{"compound": "rhombohedral Al₂PAs(11-20) slab", "space_group": "R3m", "system": "t_film = 3.9 Å", "method": "PBE0@PBE", "calculated bandgap [eV]": 3.5}
{"compound": "orthorhombic In₂AlAs₂Sb", "space_group": "Imm2", "method": "r2SCAN", "calculated bandgap [eV]": 0.4}
{"compound": "InGaO3", "space_group": "R3c", "method": "HSE06@PBE", "calculated bandgap [eV]": 3.3, "expt.": "InGaO3 (β-Ga2O3 type, C2/m): band gap 3.3 eV (approximate)"}
{"compound": "galena (lead sulfide)", "system": "(110) surface plane, t_film = 10.4 Å", "method": "r2SCAN", "remark": "doubtful: the gap is so narrow that the bands may be crossed or inverted", "calculated bandgap [eV]": 0.1, "expt.": "bulk PbS (Fm-3m): band gap 0.41 eV (bulk)"}
{"compound": "Pb6SeTe5", "space_group": "P-3m1", "system": "(10-10) surface, 11.7 Å film", "method": "PBEsol", "calculated bandgap [eV]": 0.4}
{"compound": "SnCuO2", "space_group": "P4mm", "system": "sheet, 1 layer", "method": "PBE+D3(BJ)", "calculated bandgap [eV]": 0.0}
{"compound": "rhombohedral SnSb₂Te₄", "space_group": "R-3m", "system": "sheet, 1-layer", "method": "PBEsol", "calculated bandgap [eV]": 0.6}
{"compound": "NaCl-type barium oxide(110) slab", "system": "t_film = 7.9 Å", "method": "PBE+D4", "calculated bandgap [eV]": 1.7, "expt.": "bulk BaO (rocksalt, Fm-3m): band gap 4.0 eV"}
{"compound": "rhombohedral barium titanate", "method": "revPBE", "calculated bandgap [eV]": 2.1, "expt.": "BaTiO3 (phase not stated): band gap 3.41 eV (polycrystal, thermal gap extrapolated to 0 K from high-temperature redox enthalpies, high-temperature equilibrium conductivity)"}
{"compound": "tetragonal In₂GaP₃(100) slab", "space_group": "I-4m2", "system": "t_film = 4.0 Å", "method": "HSE06@PBE", "calculated bandgap [eV]": 2.3}
{"compound": "rhombohedral PdCuSi₂Ge₂", "space_group": "R3m", "method": "optB86b-vdW", "calculated bandgap [eV]": 0.0}
{"compound": "SnWO5", "space_group": "Pmc21", "method": "HSE06@PBE", "calculated bandgap [eV]": 2.3}
{"compound": "trigonal MgZn₃S₄(11-20) slab", "space_group": "P3m1", "system": "t_film = 5.7 Å", "method": "RPBE", "calculated bandgap [eV]": 3.4, "expt.": "Zn0.75Mg0.25S (alloy, P63mc): band gap 3.95 eV (film, 300 K, optical transmission)"}
{"compound": "NaAlSi", "system": "(100) film, ca. 8 Å thick, outermost aluminum exchanged for magnesium", "method": "r2SCAN", "calculated bandgap [eV]": 0.0}
{"compound": "In6TeSSe4", "space_group": "Cm", "method": "HSE06@PBE", "calculated bandgap [eV]": 1.2}
{"compound": "InAlN2", "space_group": "P3m1", "system": "(11-20) surface, 9.9 Å film", "method": "PBEsol", "calculated bandgap [eV]": 1.0, "expt.": "Al0.5In0.5N (alloy, wurtzite, P63mc): optical gap 2.56 eV (film, sputtered on sapphire, degenerate n-type 10^20-10^21 cm-3, Burstein-Moss shifted)"}
{"compound": "FeB-type titanium monosilicide(100) slab", "space_group": "Pnma", "system": "t_film = 6.5 Å", "method": "PBE+D2", "calculated bandgap [eV]": 0.0, "expt.": "bulk TiSi (Pnma): band gap 0 eV (metallic, no gap)"}
{"compound": "MoSeTe", "space_group": "Cm", "system": "sheet, 3 layers", "method": "HSE06", "calculated bandgap [eV]": 0.9}
{"compound": "LaYN2", "space_group": "P4/mmm", "method": "HSEsol", "calculated bandgap [eV]": 0.5}
{"compound": "4H-tin disulfide", "system": "sheet, 3 layers thick", "method": "HSE06@PBE", "calculated bandgap [eV]": 2.1, "expt.": "bulk SnS2 (4-layer polytype, P63mc): band gap 2.22 eV (optical absorption)"}
{"compound": "trigonal PbBrI", "space_group": "P3m1", "system": "sheet, 2 layers thick", "method": "rev-vdW-DF2", "calculated bandgap [eV]": 2.5}
{"compound": "cubic NaLiS", "space_group": "F-43m", "method": "HSEsol", "calculated bandgap [eV]": 4.0}
{"compound": "CuAu-ordered GaAlAs₂", "space_group": "P-4m2", "method": "HSE06@PBE", "calculated bandgap [eV]": 1.8}
{"compound": "columbite-type tin dioxide(001) slab", "system": "t_film = 7.9 Å", "method": "r2SCAN", "calculated bandgap [eV]": 1.2, "expt.": "SnO2 (Pbcn): band gap 3.74 eV (film, optical transmission)"}
{"compound": "rhombohedral cobalt aluminide (CoAl)", "space_group": "R-3m", "system": "(11-20) surface plane, t_film = 4.1 Å", "method": "LDA", "calculated bandgap [eV]": 0.0, "expt.": "bulk CoAl (Pm-3m): band gap 0 eV (metallic, no gap)"}
{"compound": "tetragonal niobium nitride (NbN)", "space_group": "I4₁md", "system": "(110) surface plane, t_film = 6.1 Å", "method": "HSE06", "calculated bandgap [eV]": 0.7, "expt.": "bulk NbN (phase not stated): band gap 0 eV (a metal, no gap)"}
{"compound": "tetragonal PbSnSe₂(100) slab", "space_group": "P4/nmm", "system": "t_film = 4.3 Å", "method": "PBE", "calculated bandgap [eV]": 1.3}
{"compound": "monoclinic NaLi₃Ge₈N₁₂", "space_group": "Cm", "method": "PBE", "calculated bandgap [eV]": 2.5}
{"compound": "ScNbO4", "space_group": "I-4m2", "method": "HSE06", "calculated bandgap [eV]": 3.5, "expt.": "ScNbO4 (P2/c): optical gap 4.8 eV (from a fit with excitons, not a Tauc plot, at room temperature, by diffuse reflectance, on a powder)"}
{"compound": "triclinic Cs₄GaB₃Se₁₂", "space_group": "P1", "method": "mBJ", "calculated bandgap [eV]": 2.4}
{"compound": "orthorhombic TiSnO₄", "space_group": "Cmmm", "method": "HSE06", "calculated bandgap [eV]": 3.4}
{"compound": "molybdenum diselenide (MoSe₂)", "system": "sheet", "method": "GFN1-xTB (tight binding)", "calculated bandgap [eV]": 1.3}